First-principles data

compound  space group  functional  remark  result  observed
americium diiodide  #14  r²SCAN+rVV10  -  largest phonon frequency in the Brillouin zone 122 cm-1; ωLO,max at Γ 122 cm-1; average phonon frequency ⟨ω⟩ 70 cm-1; θD (from mean phonon frequency) 135 K; widest gap in the phonon density of states 0 cm-1; zero-point energy 13.1 meV atom⁻¹  -
MnZrSe3  C2/m  DFT-r2SCAN  -  largest phonon frequency in the Brillouin zone 258 cm-1; ωLO,max at Γ 250 cm-1; average phonon frequency ⟨ω⟩ 131 cm-1; θD (from mean phonon frequency) 252 K; widest gap in the phonon density of states 0 cm-1; zero-point energy 24.4 meV atom⁻¹  -
InGaO2  #166  DFT-r2SCAN  may be too low, without LO-TO splitting  largest phonon frequency in the Brillouin zone 656 cm-1  -
Ra3TiS5  I4/mcm  r²SCAN+rVV10  -  largest phonon frequency in the Brillouin zone 490 cm-1; ωLO,max at Γ 490 cm-1; average phonon frequency ⟨ω⟩ 164 cm-1; θD (from mean phonon frequency) 315 K; widest gap in the phonon density of states 181 cm-1; zero-point energy 30.6 meV atom⁻¹  -
KScO2  #166  DFT-r2SCAN  -  largest phonon frequency in the Brillouin zone 615 cm-1; ωLO,max at Γ 615 cm-1; average phonon frequency ⟨ω⟩ 305 cm-1; θD (from mean phonon frequency) 585 K; widest gap in the phonon density of states 0 cm-1; zero-point energy 56.7 meV atom⁻¹  -
magnesium fluorosulfate  #147  r²SCAN+rVV10  -  largest phonon frequency in the Brillouin zone 1371 cm-1; ωLO,max at Γ 1371 cm-1; average phonon frequency ⟨ω⟩ 514 cm-1; θD (from mean phonon frequency) 986 K; widest gap in the phonon density of states 246 cm-1; zero-point energy 95.6 meV atom⁻¹  -
tychite (Na6Mg2(CO3)4(SO4))  -  DFT-r2SCAN  -  largest phonon frequency in the Brillouin zone 1564 cm-1; average phonon frequency ⟨ω⟩ 506 cm-1; θD (from mean phonon frequency) 970 K; widest gap in the phonon density of states 295 cm-1; zero-point energy 94.1 meV atom⁻¹; isochoric specific heat capacity (298 K) 0.918 J g⁻¹ K⁻¹  -
Co2Mn3O8  #31  r²SCAN+U  -  largest phonon frequency in the Brillouin zone 722 cm-1; average phonon frequency ⟨ω⟩ 411 cm-1; θD (from mean phonon frequency) 788 K; widest gap in the phonon density of states 0 cm-1; zero-point energy 76.3 meV atom⁻¹; isochoric specific heat capacity (298 K) 0.565 J g⁻¹ K⁻¹  -
Ba2Bi2Si4O13  #15  DFT-r2SCAN  -  largest phonon frequency in the Brillouin zone 1094 cm-1; ωLO,max at Γ 1094 cm-1; average phonon frequency ⟨ω⟩ 418 cm-1; θD (from mean phonon frequency) 803 K; widest gap in the phonon density of states 105 cm-1; zero-point energy 77.8 meV atom⁻¹  -
Ca3Mn2Si3O12  #88  r²SCAN+U  -  largest phonon frequency in the Brillouin zone 995 cm-1; average phonon frequency ⟨ω⟩ 439 cm-1; θD (from mean phonon frequency) 843 K; widest gap in the phonon density of states 130 cm-1; zero-point energy 81.7 meV atom⁻¹; isochoric specific heat capacity (298 K) 0.683 J g⁻¹ K⁻¹  -
half-Heusler HfCoSb  #216  DFT-r2SCAN  -  largest phonon frequency in the Brillouin zone 287 cm-1; ωLO,max at Γ 287 cm-1; average phonon frequency ⟨ω⟩ 174 cm-1; θD (from mean phonon frequency) 333 K; widest gap in the phonon density of states 15 cm-1; zero-point energy 32.3 meV atom⁻¹  Debye temperature 340 K (polycrystal, from elastic constants, from speeds of sound)
Ba2Ta2TeO10  #61  DFT-r2SCAN  -  largest phonon frequency in the Brillouin zone 877 cm-1; ωLO,max at Γ 877 cm-1; average phonon frequency ⟨ω⟩ 354 cm-1; θD (from mean phonon frequency) 679 K; widest gap in the phonon density of states 61 cm-1; zero-point energy 65.8 meV atom⁻¹  -
farringtonite tribasic magnesium phosphate  #14  DFT-r2SCAN  -  largest phonon frequency in the Brillouin zone 1191 cm-1; ωLO,max at Γ 1191 cm-1; average phonon frequency ⟨ω⟩ 502 cm-1; θD (from mean phonon frequency) 964 K; widest gap in the phonon density of states 299 cm-1; zero-point energy 93.4 meV atom⁻¹  -
rubidium fluorosulfite  #11  DFT-r2SCAN  -  largest phonon frequency in the Brillouin zone 1232 cm-1; ωLO,max at Γ 1232 cm-1; average phonon frequency ⟨ω⟩ 326 cm-1; θD (from mean phonon frequency) 625 K; widest gap in the phonon density of states 497 cm-1; zero-point energy 60.5 meV atom⁻¹  -
Ba2CoO4  Pnma  r²SCAN+U  -  largest phonon frequency in the Brillouin zone 727 cm-1  -
Ca3Ga2N4  C2/c  DFT-r2SCAN  -  largest phonon frequency in the Brillouin zone 707 cm-1; ωLO,max at Γ 707 cm-1; average phonon frequency ⟨ω⟩ 323 cm-1; θD (from mean phonon frequency) 620 K; widest gap in the phonon density of states 0 cm-1; zero-point energy 60.1 meV atom⁻¹  -